Calculated properties

When In3GaAlP5 (space group Cm) (at 6 GPa) is calculated with r2SCAN, the calculated VBM–CBM gap is 1.66 eV.
We ran HSE06 on fcc Ir (+1.6% biaxial strain in the (111) plane) and found that its calculated VBM–CBM gap is 0.00 eV. As measured, unstrained Ir (Fm-3m) has a band gap of 0 eV (a metal, no gap).
When cubic silver antimonide (AgSb) (space group Fm-3m) is calculated with HSE06, the DOS within ~0.2 eV of E_F is 0.450 states/eV per atom and the average Fermi velocity is 12.67 10⁵ m/s.
When trigonal silver hafnium chloride (Ag2HfCl6) (space group P-31m) is calculated with DD-r2SCANH, the calculated VBM–CBM gap is 5.60 eV.
When trigonal LuBaO6I (space group P312) (+1% biaxial strain in the (0001) plane) is calculated with MACE-MPA-0 (machine-learned potential), the elastic strain energy is 2.146 meV/atom and the average in-plane stress (tensile positive) is 1.980 GPa.
When rhombohedral scandium indium sulfide (ScInS2) (space group R3m) is calculated with PET-OMat-S (machine-learned potential), the incompressibility is 48 GPa.
When tetragonal Ti-Pt-Ni-Zn compound TiPtNiZn (space group I-4m2) (-0.75% uniaxial strain along [100]) is calculated with PBEsol (remark: doubtful: the average over energy may be far from the value at the Fermi level itself, and can even change the other way), the DOS within ~0.2 eV of E_F is 0.649 states/eV per atom.
When monoclinic Hg2Be3Se3Te2 (space group Cm) is calculated with mTASK, the orientationally averaged effective hole mass (harmonic average) is 0.496 m0.
When HfOsP (space group P-62m) is calculated with r2SCAN, the formation energy from the elements is -0.95 eV atom⁻¹.
We ran HSE06+D3(BJ) on cubic zinc copper oxide (Zn3CuO4) (space group Pm-3m) and found that its incompressibility is 204 GPa.
When GaAl2P2Sb (space group I-4m2) is calculated with vdW-DF-cx, the formation energy from the elements is -0.32 eV atom⁻¹.
We ran AM05 on tetragonal ordered Hf0.5Ti0.5N (space group I41/amd) (on the lattice of HfZrN2) and found that its DOS within ~0.2 eV of E_F is 0.437 states/eV per atom.
We ran vdW-DF3-opt2 on orthorhombic calcium palladium oxide (Ca2PdO4) (space group Cmmm) (remark: doubtful) and found that its orientationally averaged effective hole mass (harmonic average) is 1.603 m0.
We ran r2SCAN on orthorhombic Tl2SCl6 (space group Immm) and found that its lowest optical phonon frequency at Γ (imaginary shown as negative) is 29.72 1/cm.
We ran r2SCAN+D3(BJ) on SnZrS3Se (space group Cm) and found that its average nearest-neighbor distance at the 6-coordinate Sn site is 2.616 Å.
When monoclinic scandium indium aluminum nitride (ScInAl2N4) (space group C2/m) is calculated with TPSS (remark: doubtful), the orientationally averaged effective hole mass (harmonic average) is 0.526 m0.
We ran PET-OMat-S (machine-learned potential) on MgHg3Te4 (space group P-43m) and found that its atomic volume is 36.3 A^3/atom.
We ran HISS on tetragonal potassium gallium fluoride (K2GaF5) (space group P4/mmm) and found that its calculated VBM–CBM gap is 9.20 eV.
We ran spline MEAM (force field) on cubic Si (space group Ia-3) (+1% biaxial strain in the (110) plane) (remark: without LO-TO splitting) and found that its top zone-centre optical mode is 571 1/cm. Experiment gives unstrained Si (Fd-3m) a highest zone-centre phonon of 520 cm⁻¹ (Raman scattering).
We ran r2SCAN on ZrHfGe2O8 (space group Immm) (at 5 GPa) and found that its lowest optical phonon frequency at Γ (imaginary shown as negative) is -49.15 1/cm.
When monoclinic Zn3STeSe (space group Cc) is calculated with optB86b-vdW (remark: doubtful: it includes the strain energy of another functional's geometry), the formation energy from the elements is -0.64 eV atom⁻¹.
When Mg2Au3Sb (space group P-3m1) is calculated with r2SCAN, the crystal density is 10.83 g/cc, the mean distance to the closest neighbouring atom is 2.808 Å, the lattice parameter along the a axis is 4.581 Å, the unit-cell edge length c is 6.425 Å and the mean first-shell distance at the Au site is 3.148 Å.
When tetragonal yttrium telluride (YTe2) (space group P4/nmm) is calculated with LDA, the atomic volume is 27.6 A^3/atom.
When tetragonal hafnium titanium silicide (HfTiSi) (space group P4/nmm) is calculated with AM05, the formation energy from the elements is -0.81 eV atom⁻¹.
When Ti2WC2 (space group Cm) is calculated with TM, the calculated VBM–CBM gap is 0.00 eV.
We ran r2SCAN on orthorhombic scandium aluminum nitride (Sc2AlN3) (space group Immm) (-1.5% uniaxial strain along [001]) and found that its elastic strain energy is 3.461 meV/atom and its uniaxial stress (+ tensile, − compressive) is -6.867 GPa.
When rhombohedral strontium lanthanum tin oxide (SrLa2SnO6) (space group R-3) (-4.5% uniaxial strain along [11-20]) is calculated with PBEsol, the low-frequency dielectric constant is 21.4.
When rhombohedral Ca-Pd-Au-Ga compound CaPdAuGa (space group R3m) is calculated with PBEsol, the lowest optical phonon frequency at Γ (imaginary shown as negative) is 71.99 1/cm, the phonon-limited in-plane resistivity ρ_ab at 300 K is 11.65 μΩ-cm, the phonon-limited electrical resistivity ρ_c at 300 K is 44.39 μΩ-cm, the λ_e-ph is 0.535 and the 300 K electron mean free path is 7.108 nm.
We ran r2SCAN on monoclinic VHfS2Se2 (space group C2/m) (remark: doubtful: it includes the strain energy of another functional's geometry) and found that its formation energy from the elements is -1.27 eV atom⁻¹.
When hexagonal AlYCO (space group P63mc) is calculated with PBEsol (remark: doubtful), the lattice thermal conductivity κ_L along c at 300 K is 20.23 W m⁻¹ K⁻¹.
We ran LDA on triclinic In2AsPSe8 (space group P1) (remark: doubtful: the gap is so narrow that the bands may be inverted) and found that its orientationally averaged effective hole mass (harmonic average) is 0.469 m0.
We ran HISS+SOC on La2Rh2Sb (space group Immm) and found that its calculated VBM–CBM gap is 0.00 eV.